Computed values

- CBr2OS in P21/c: rVV10 (remark: without LO-TO splitting) maximum zone-center phonon frequency (no LO-TO splitting) 1753 cm-1
- TaNb2MoS8 in P-6m2: GFN1-xTB (tight binding) (remark: doubtful: it relaxed to a cell whose proportions differ from the given one's by over 8%; without LO-TO splitting) maximum zone-center phonon frequency (no LO-TO splitting) 397 cm-1
- La8P3NS3 in R-3m, #166: PET-OMat-S (machine-learned potential) (remark: without LO-TO splitting) maximum zone-center phonon frequency (no LO-TO splitting) 290 cm-1
- AgPt7 in R-3m, #166: EAM (force field) (remark: without LO-TO splitting) maximum zone-center phonon frequency (no LO-TO splitting) 169 cm-1
- MgLiP in P4/nmm: BEEF-vdW (remark: without LO-TO splitting) maximum zone-center phonon frequency (no LO-TO splitting) 480 cm-1
- Mo2CrN in P63/mmc, #194: PET-OMat-S (machine-learned potential) (remark: without LO-TO splitting) maximum zone-center phonon frequency (no LO-TO splitting) 560 cm-1
- Sc4ZnAuAg6 in I4mm: PET-OMat-S (machine-learned potential) (remark: without LO-TO splitting) maximum zone-center phonon frequency (no LO-TO splitting) 222 cm-1
- Rb2Li2ZrSe4 in C222, #21: PET-MAD-S 1.6+D3(BJ) (machine-learned potential) (remark: without LO-TO splitting) maximum zone-center phonon frequency (no LO-TO splitting) 429 cm-1
- Cs2UO2Cl4 in C2/m, +1.5% biaxial strain in the (001) plane: r²SCAN (remark: without LO-TO splitting) maximum zone-center phonon frequency (no LO-TO splitting) 911 cm-1 [expt.: unstrained Cs2UO2Cl4 (C2/m): highest zone-centre phonon 922 cm⁻¹ (infrared spectroscopy)]
- GaAl4P4As in I-4, #82: MACE-MPA-0 (machine-learned potential) (remark: without LO-TO splitting) maximum zone-center phonon frequency (no LO-TO splitting) 414 cm-1
- Ag3TeO3F3 in R3, #146: GGA-PBEsol (remark: without LO-TO splitting) maximum zone-center phonon frequency (no LO-TO splitting) 627 cm-1
- NaUO4 in R-3m, #166: LDA (remark: without LO-TO splitting) maximum zone-center phonon frequency (no LO-TO splitting) 744 cm-1
- Ac2SeTeH2 in P-3m1, #164: GGA-PBEsol (remark: without LO-TO splitting) maximum zone-center phonon frequency (no LO-TO splitting) 955 cm-1
- VRuCo2 in P4/mmm, #123: GGA-PBEsol (remark: without LO-TO splitting) maximum zone-center phonon frequency (no LO-TO splitting) 246 cm-1
- Tl2HCl in P4/mmm, #123: GGA-PBEsol (remark: without LO-TO splitting) maximum zone-center phonon frequency (no LO-TO splitting) 129 cm-1
- MgYIr4 in F-43m, #216: GGA-PBEsol (remark: without LO-TO splitting) maximum zone-center phonon frequency (no LO-TO splitting) 250 cm-1
- MnCoLi2 in P4/mmm, #123: PET-OMat-S (machine-learned potential) (remark: without LO-TO splitting) maximum zone-center phonon frequency (no LO-TO splitting) 486 cm-1
- Ba2NiAs2 in I4/mmm: PET-OMat-S (machine-learned potential) (remark: without LO-TO splitting) maximum zone-center phonon frequency (no LO-TO splitting) 357 cm-1
- CoCu in Pm-3m, #221: r²SCAN (remark: without LO-TO splitting) maximum zone-center phonon frequency (no LO-TO splitting) 272 cm-1
- Ti2Nb2Cu3 in P3m1: PET-MAD-S 1.6 (machine-learned potential) (remark: without LO-TO splitting) maximum zone-center phonon frequency (no LO-TO splitting) 335 cm-1
- HfSn3S6Se2 in C2: SevenNet-l3i5 (machine-learned potential) (remark: without LO-TO splitting) maximum zone-center phonon frequency (no LO-TO splitting) 299 cm-1
- Lu3TiSn2N2 in P3m1, #156: GGA-PBEsol (remark: without LO-TO splitting) maximum zone-center phonon frequency (no LO-TO splitting) 473 cm-1
- Mg3Cu2O5 in Immm, #71: SevenNet-l3i5 (machine-learned potential) (remark: without LO-TO splitting) maximum zone-center phonon frequency (no LO-TO splitting) 782 cm-1
- Ga3Se3S in R-3m, #166: GGA-PBEsol (remark: without LO-TO splitting) maximum zone-center phonon frequency (no LO-TO splitting) 292 cm-1